Computed values

strontium zinc nitride SrZn₂N₂ (P3̄m1)
functional: HSE
calculated direct gap E_g,dir: 1.626 eV
experiment: band gap = 1.6 eV (powder)

cesium thallium chloride Cs₄TlCl₅ (I4), -1.2% uniaxial strain parallel to [100]
functional: N12-SX
calculated direct gap E_g,dir: 5.270 eV

Cd₃Sc₃As₃SeS₂ (Cm)
functional: r²SCAN+D3(BJ)
calculated VBM–CBM gap: 1.87 eV

Fr2LuAgI2Br4 (I4/mmm)
functional: OFR2
average volume per atom: 36.4 Å3/atom

V₄TeSe (Imma)
functional: HSEsol
near-Fermi-level density of states (DOS, window half-width ≈ 0.4 eV): 0.573 states/eV per atom

Sc4Si3 (I-43d)
functional: r²SCAN
E_f: -0.79 eV per atom

Fe-Ni-Ga compound Fe₅NiGa₂ (I4/mmm), biaxially strained by -1% in the (100) plane
functional: GGA-PBEsol
average volume per atom: 11.4 Å3/atom

cobalt monogermanide (Pnma), biaxially strained by -2% in the (010) plane
functional: r²SCAN
remark: without LO-TO splitting
highest Γ-point phonon frequency: 310 1/cm

potassium aluminum niobium oxide KAl₂NbO₆ (R3)
functional: HSE
calculated direct gap E_g,dir: 4.676 eV

TiNbGe2As2 (P4mm)
functional: GGA-PBEsol
frequency of the lowest Γ-point optical mode (negative values denote imaginary frequencies): 110.8 1/cm

Mn-Pd-In compound MnPd₂In (Fm3̄m), biaxially strained by +0.75% in the (001) plane
functional: r²SCAN+SOC
near-Fermi-level density of states (DOS, window half-width ≈ 0.2 eV): 0.420 states/eV per atom
maximum local spin moment: 4.188 μB
maximum on-site orbital magnetic moment (absolute value): 0.008 μB
experiment: unstrained MnPd2In (Fm-3m): ordered moment = 4.3 μB (powder, for Mn, neutron diffraction)

magnesium lead selenide MgPbSe₂ (P3̄m1)
functional: vdW-DF3-opt2
directional harmonic mean hole mass ⟨1/m_h*⟩⁻¹: 0.248 m0